Calculated properties

According to LDA, Mg4MnO5 in R-3m has a largest atomic spin magnetic moment of 4.451 μB. According to TPSS, a Sr dopant on a Ba site in BaMn2Sb2 in I4/mmm, #139 (1/5 substitution) has a largest atomic spin magnetic moment of 3.606 μB. According to r²SCAN, CuCr4AlTe8 in I-4m2 (remark: doubtful: the moment doesn't fit the electron count, so bands are partly filled on this k-mesh) has a largest atomic spin magnetic moment of 3.142 μB. At the PBE+D3 level, a neutral vacancy on the Ga sublattice (site 3 of 4) in InGa4P5 in Cm, #8 (supercell size: 30 atoms) shows a largest atomic spin magnetic moment of 0.281 μB. According to PBE+D3(BJ), In4Ga19GeAs24 in P3m1, #156 (remark: doubtful) has a largest atomic spin magnetic moment of 0.000 μB. At the MS2 level, K2NaCoF6 in F-43m, #216 shows a largest atomic spin magnetic moment of 3.204 μB. At the LAK level, ZrVH4 in R-3m, #166 (remark: doubtful) shows a largest atomic spin magnetic moment of 1.789 μB. At the LDA level, the (110) surface of Heusler MnCo2Si in Fm-3m (7.8 Å film) shows a largest atomic spin magnetic moment of 2.996 μB. According to HSE06, HfTiV2O8 in Pm, #6 has a largest atomic spin magnetic moment of 1.042 μB. At the PBE level, LiFeTiO4 in C2, #5 shows a largest atomic spin magnetic moment of 3.694 μB. According to PBEsol, SmScIr4 in F-43m has a largest atomic spin magnetic moment of 5.267 μB. According to HSE06, CuIn2O4 in I41/amd, #141 has a largest atomic spin magnetic moment of 0.813 μB. At the LDA level, a neutral vacancy on the Mo sublattice (site 3 of 4) in Mo4S4Se3Te in P3m1, #156 (supercell size: 36 atoms) shows a largest atomic spin magnetic moment of 0.000 μB. At the mBJ level, a neutral Al interstitial in Al3InO6 in R3 (40-atom cell) shows a largest atomic spin magnetic moment of 0.141 μB. According to PBE, ScLaBiFeO6 in R3, #146 (remark: not the ground state) has a largest atomic spin magnetic moment of 3.943 μB. At the r2SCAN+rVV10 level, a sheet of VCrP2Se8 in C2 (2 layers) shows a largest atomic spin magnetic moment of 2.877 μB. At the PBE level, FeCoSi2 in P21, #4 shows a largest atomic spin magnetic moment of 0.676 μB. According to r²SCAN, MgCr2O4 in Fd-3m, #227 (remark: not the ground state) has a largest atomic spin magnetic moment of 2.896 μB. Experimentally, it has an ordered moment of 2.2 μB (spinel, for Cr). At the PBEsol level, Ge23AsSi8 in P3m1, #156 (remark: doubtful) shows a largest atomic spin magnetic moment of 0.014 μB. At the HSE06+D3(BJ)-ATM level, V substituting for Ti in Hf3ZrTi2N6 in P-1 (1 in 4) shows a largest atomic spin magnetic moment of 1.919 μB. At the PBE level, a Fe3Si(1 1 1) slab in Pm-3m, #221 (6.2 Å thin film) shows a largest atomic spin magnetic moment of 2.233 μB. According to PBEsol, the (100) surface of TiVO4 in Cmmm (6.4 Å film) has a largest atomic spin magnetic moment of 0.688 μB. At the r²SCAN level, a N dopant on an O site (next to 3 Sn and 1 Zn) in MgZnSn4O10 in Amm2, #38 (10% N-doped) (remark: doubtful) shows a largest atomic spin magnetic moment of 0.569 μB. At the SCAN level, a sheet of CrBr3 in R-3 (2 layers) shows a largest atomic spin magnetic moment of 2.775 μB.